Simulation summary

AlGaO3 (space group R32, #155) was studied in HSE06, where its calculated smallest direct gap equals 6.18 eV. In the lab, AlGaO3 (alloy, R-3c) shows a band gap of 6.45 eV (film, XPS energy-loss onset).